With rMS-RPBEl, we obtain for orthorhombic YAu (space group Cmcm) a volume of 24 Å3/atom. In the lab, YAu (Pm-3m) shows a volume of 22.54 Å³/atom (diffraction).

With HSE, we obtain for orthorhombic OsAu5 (space group Cmmm) a DOS within ~0.2 eV of EF of 0.451 states/eV per atom.

With DFT-LDA, we obtain for tetragonal ordered Sc0.5In0.5N (space group P4/nmm) a volume of 12 Å3/atom.

With HSE, we obtain for tetragonal Fe4Pt5 (space group I4/mmm) (remark: doubtful) a formation energy of -0.4 eV per atom.

With r2SCAN+rVV10, we obtain for tetragonal LaZrTaO6 (space group P4_2nm) a formation energy of -3.5 eV per atom.

With GGA-PBEsol, we obtain for SnCdSeTe (space group P4mm) a formation energy of -0.4 eV per atom.

Calculations on K4Li4TeSe3 (space group Pm) with GGA-PBEsol yield a speed of sound (longitudinal, polycrystalline) of 3.710 km s⁻¹, an aggregate shear-wave velocity VS of 2.179 km s⁻¹ and a ΘD (elastic) of 248.0 K.

Calculations on orthorhombic Rb2AuCl (space group Cmcm) (uniaxial strain ε = -1.2% along [010]) with MS2 yield a theoretical minimum direct band gap of 0.586 eV.

With GGA-PBEsol, we obtain for tetragonal Hf5In (space group P4/mmm) a formation energy of 0.0 eV per atom.

Calculations on tetragonal RhPtNi2Ge2 (space group P4mm) with HSE12s yield a DOS within ~0.2 eV of EF of 0.316 states/eV per atom.

With GGA-PBEsol, we obtain for Na3In2GaO6 (space group P-31m) (remark: without LO-TO splitting) a highest Γ-point phonon frequency of 507 cm⁻¹.

Calculations on orthorhombic ordered Sn0.5Si0.5PbO4 (space group Cmmm) with GGA-PBEsol (remark: without LO-TO splitting) yield a highest Γ-point phonon frequency of 714 cm⁻¹.

Calculations on tetragonal NaAlS2 (space group I-42d) with GGA-PBEsol yield a compression modulus of 36 GPa.

With DFT-LDA, we obtain for monoclinic ordered In0.5Al0.5S (space group Cm) (remark: without LO-TO splitting) a highest Γ-point phonon frequency of 505 cm⁻¹.

With HSE, we obtain for KLi5Bi2 (space group P3m1) (remark: without LO-TO splitting) a highest Γ-point phonon frequency of 427 cm⁻¹.

Calculations on hexagonal hafnium monosulfide (space group P6_3mc) with HSE (remark: doubtful) yield a theoretical minimum direct band gap of 0.415 eV.

With rigid-ion Morse (force field), we obtain for orthorhombic ordered Ba0.25Sr0.25Ca0.5O (space group Cmmm) a compression modulus of 82 GPa.

With HSEsol, we obtain for tetragonal SnSi6C (space group P-42m) (+2.4% biaxial strain parallel to (001)) a strain energy of 11.56 meV atom⁻¹ and an average in-plane normal stress (+ tensile, − compressive) of 4.220 GPa.

Calculations on Sn3SiO8 (space group Immm) with rigid-ion Morse (force field) yield a lowest Γ-point phonon frequency excluding acoustic modes (imaginary reported as negative) of 130.6 cm⁻¹.

Calculations on Li3LaBi2 (space group P-3m1) with MS1 (remark: doubtful: the gap is so narrow that the bands may be crossed or inverted) yield a theoretical minimum direct band gap of 0.720 eV.

With HSE12s+SOC, we obtain for cubic BaPt4In (space group F-43m) a DOS within ~0.2 eV of EF of 0.284 states/eV per atom.

With HSEsol, we obtain for rhombohedral ZrCoSi2 (space group R-3m) a DOS within ~0.2 eV of EF of 0.403 states/eV per atom, a Fermi-surface average of vF of 5.692 10⁵ m/s, a G_VRH of 108.1 GPa, a polycrystalline Young's modulus (Hill) of 272.1 GPa, a c11 of 376.3 GPa and a c12 of 139.0 GPa.

With HSE, we obtain for rhombohedral PtCuAl4 (space group R-3m) a DOS within ~0.2 eV of EF of 0.290 states/eV per atom.

Calculations on monoclinic AuBS2 (space group P2_1) with AK13 yield a hole eff. mass (directional harmonic avg.) of 0.774 m_e.

Calculations on rhombohedral Ba2Rh2Si (space group R-3m) with r2SCAN+SOC yield a formation energy of -0.6 eV per atom.

Calculations on rhombohedral RbScC2O6 (space group R-3) with r2SCAN+D3(BJ)-ATM yield a mean electronic dielectric constant ε∞ of 2.762, a static refractive index n(0) averaged over directions of 1.662 and a birefringence n∥ − n⊥ relative to the optic axis of -0.246.

Calculations on cubic AuCuSb (space group F-43m) (at the lattice parameters of AuSnSb) with r²SCAN yield a theoretical bandgap energy of 0.0 eV.

Calculations on rhombohedral Hf2PtNiGe2 (space group R3m) with GGA-PBEsol yield a lowest Γ-point phonon frequency excluding acoustic modes (imaginary reported as negative) of 87.13 cm⁻¹.

With r²SCAN, we obtain for Ca2AlTaO6 (space group Fm-3m) a static dielectric constant of 112. As measured, Ca(Al0.5Ta0.5)O3 (alloy, perovskite, P21/c) has a static permittivity of 20 (ceramic, microwave frequency).

With HSE, we obtain for ZnPbP2 (space group I-42d) (+1% biaxial strain in the (001) plane) a volume of 24 Å3/atom.

Calculations on tetragonal Rb2K2OBr2 (space group I4/mmm) with BLYP+D3 yield a volume of 36 Å3/atom.

Calculations on orthorhombic iron(II) disulfide (+1.5% biaxial strain parallel to (001)) with mBJ yield a theoretical minimum direct band gap of 2.221 eV.